compound & space group & case & method & remark & result & measured \\
\hline
NbRh & P6_3/mmc, No. 194 & - & r2SCAN+SOC & - & atomic volume 17.8 Å3/atom & NbRh (P4/mmm): volume = 15.38 Å³/atom (diffraction) \\
B2AsSb & R3m, No. 160 & -3% uniaxial strain along [0001] & PBEsol & - & lattice constant a 3.559 angstrom; lattice constant c 16.86 angstrom; ρ 5.879 g/cc; avg. NN distance rNN 2.096 angstrom; shortest bond length from Sb to its first coordination sphere 2.191 angstrom; longest Sb–neighbour distance in the first coordination sphere 2.221 angstrom & - \\
D022 NbAl3 & I4/mmm & - & PBEsol & - & elastic tensor component C13 50.42 GPa; elastic tensor component C33 284.8 GPa; elastic tensor component C44 110.2 GPa; Poisson's ratio (Hill) 0.176; polycrystalline longitudinal sound velocity 7.813 km s⁻¹; transverse wave speed cT in a polycrystalline solid 4.900 km s⁻¹ & - \\
Ga3BP4 & P-43m, No. 215 & - & PBEsol & doubtful & ε∞ (isotropic average) 11.14; directionally averaged long-wavelength refractive index 3.338 & - \\
ZrTiC2 & P4/nmm, No. 129 & 2 + 2 superlattice & PBEsol & - & bulk modulus B0 243 GPa & - \\
TiSiC2 & P-4m2, No. 115 & -1.6% biaxial strain in the (110) plane & PBEsol & - & strain perpendicular to the (110) plane 2.157 % & - \\
zinc-blende ZnSe & F-43m & -2% uniaxial strain along [111] & PBEsol & - & transverse wave speed cT in a polycrystalline solid 2.299 km s⁻¹; θD from the mean sound velocity 273.1 K & unstrained ZnSe (F-43m): transverse speed of sound = 2.46 km/s, Debye temperature = 273 K \\
B2NP & P3m1, No. 156 & at 3 GPa & HSE06 & - & calculated band gap 1.19 eV & - \\
LiBO2 & I-42d, No. 122 & - & PBEsol & - & lattice constant a 4.188 angstrom; lattice constant c 6.537 angstrom; ρ 2.882 g/cc; avg. NN distance rNN 1.602 angstrom; shortest bond length from O to its first coordination sphere 1.486 angstrom; longest O–neighbour distance in the first coordination sphere 1.486 angstrom & a = 4.196, c = 6.511 Å (γ, X-ray diffraction); LiBO2 (P21/c): density = 2.18 g/cm³ \\
CdZnTe2 & R3m, No. 160 & - & PET-OMAD-S (machine-learned potential) & - & atomic volume 31.1 Å3/atom & - \\
Tl2Bi2TeSe3 & Cm, No. 8 & - & PBEsol & - & formation energy per atom -0.38 eV per atom & - \\
TiNb3H8 & Pm-3m, No. 221 & - & PBE & doubtful: it includes the strain energy of another functional's geometry & formation energy per atom -0.30 eV per atom & - \\